DFT results

Compound, Symmetry, System, Method, Remark, Result, measured
K2NaAlAsP, Ima2, -, r2SCAN, doubtful: it includes the strain energy of another functional's geometry, formation energy from the elements -0.72 eV per atom, -
Ir3Al, Pm-3m, "neutral aluminum vacancy defect (Vac_Al), supercell size: 32 atoms", TPSS, -, density of states within about 0.4 eV of the Fermi energy 0.938 states/eV per atom, -
Ni2GeSi, P21/m, -, LDA, -, density of states within about 0.2 eV of the Fermi energy 0.309 states/eV per atom, -
RbBSe3, P21/c, -, PBEsol, -, shortest interatomic distance 2.038 Å, -
ScInGa2O6, P-3m1, "(10-10) face, 8.6 Å thick film", PBEsol, -, valence band maximum below the vacuum level 6.37 eV, -
Co2ZrSi2, I4/mmm, "(100) surface, 3.7 Å film", PBEsol, -, mean nearest-neighbour distance 2.302 Å; height difference between the highest and lowest nuclei in the film 2.437 Å; shortest interatomic distance 2.204 Å, -
InAlPSb, R3m, "neutral In-on-Al antisite, 28-atom cell, from the pure elements", PBE, doubtful: it includes the strain energy of another functional's geometry, defect formation enthalpy ΔH_f 0.38 eV, -
ZrTaC2, R-3m, "neutral zirconium vacancy defect (Vac_Zr), 28-atom supercell, referenced to the pure elements", MACE-MPA-0 (machine-learned potential), -, defect formation enthalpy ΔH_f 5.78 eV, -
TiVSi4, F222, -, PBEsol, -, density of states within about 0.2 eV of the Fermi energy 0.338 states/eV per atom, -
wurtzite ZnS, -, "(10-10) face, 6.6 Å thick film", PBE, -, valence band maximum below the vacuum level 5.95 eV, ZnS (phase not stated): ionisation energy 7.6 eV
WMo3, C2/m, -, EAM (force field), without LO-TO splitting, top zone-centre optical mode 280 cm^-1, -
wurtzite-derived MgGeN2, -, -, PBEsol, -, cell volume per atom 11.8 Å³/atom, -
GeBi2Te4, R-3m, "ultrathin sheet, layer count 1", rev-vdW-DF2, -, calculated bandgap energy 1.01 eV, bulk GeBi2Te4 (R-3m): band gap 0.18 eV
ZnHgSeTe, R3m, "(11-20) face, 6.4 Å thick film", r2SCAN, -, mean nearest-neighbour distance 2.545 Å; height difference between the highest and lowest nuclei in the film 5.079 Å; shortest interatomic distance 2.426 Å, -
BiTeCl, P63mc, "ultrathin sheet, 2-layer slab", PBE+D3, doubtful, valence band maximum below the vacuum level 5.13 eV, -
RuIr2Si6, I4/mmm, "(100) face, 5.9 Å thick film", PET-OMat-S (machine-learned potential), -, surface formation energy 1.26 J/m2, -
Cd2HgSe3, P3m1, "neutral cadmium-on-mercury antisite defect (Cd_Hg), 24-atom supercell, referenced to the pure elements", PBEsol, -, defect formation enthalpy ΔH_f -0.72 eV, -
CuPt-ordered GaAlAs2, R3m, "(11-20) surface, 4.0 Å film", HSE06@PBE, -, E_vac − E_CBM 3.43 eV, -
zinc-blende CdS, F-43m, "(110) surface, 6.2 Å film", SCAN, -, valence band maximum below the vacuum level 6.13 eV, "CdS (phase not stated): ionisation energy 6.7 eV (single crystal, (110) face, 1x1 surface)"
TiTaN, Cmmm, "(100) face, 3.5 Å thick film", PBE, -, density of states within about 0.2 eV of the Fermi energy 0.828 states/eV per atom, -
Ag3CrO4Br, P4/nmm, -, PET-MAD-S 1.6 (machine-learned potential), -, bulk modulus B_0 58 GPa, -
Au2BrCl, I41md, -, PBE, -, formation energy from the elements -0.22 eV per atom, -
Sb2Te3, R-3m, "neutral hydrogen interstitial defect (H_i), Sb-rich case, periodic cell with 35 atoms", LDA, -, defect formation enthalpy ΔH_f 0.79 eV, -
Mg3S2Se, P3m1, "arsenic replacing sulfur (As_S) (site 2 of 2), 1-in-8 replacement", PET-OMat-S (machine-learned potential), -, substitutional energy 3.17 eV, -
ZrSSe, P-3m1, "ultrathin sheet, 3-layer slab", PBE+D3(BJ), -, cleavage energy E_cl 0.47 J/m2, -
HfZrSe4, P21/m, "(010) face, 5.9 Å thick film", PBEsol, doubtful: it includes the strain energy of another functional's geometry, surface formation energy 1.05 J/m2, -
CaF2-type NiSi2, -, "(111) face, 9.3 Å thick film", LDA, doubtful: it includes the strain energy of another functional's geometry, surface formation energy 1.27 J/m2, -
Al2Rh, P4/mmm, -, PBE, -, density of states within about 0.4 eV of the Fermi energy 0.389 states/eV per atom, -
Na2SO4-V, -, -, PBEsol, -, mean electronic dielectric constant ε_∞ 2.280; long-wavelength index of refraction (isotropic average) 1.510, "refractive index 1.48 (thenardite, at 589 nm, mean index)"
MoSSe, P-3m1, -, rev-vdW-DF2, doubtful: it includes the strain energy of another functional's geometry, formation energy from the elements -0.85 eV per atom, -
graphite (C), P63/mmc, "sheet, 2 layers", HSE06, doubtful, vacuum work function 4.29 eV, "C (single-layer graphene, P63/mmc): work function 4.57 eV (monolayer)"
CdHgCl4, C2/m, -, HSEsol, -, calculated bandgap energy 3.50 eV, -